How well do first-principles methods describe Fe3F8·2H2O (C2/m)?

Volume
- measured: 11.03 Å³/atom (diffraction)
- calculated, r2SCAN+U: 10.88 Å³/atom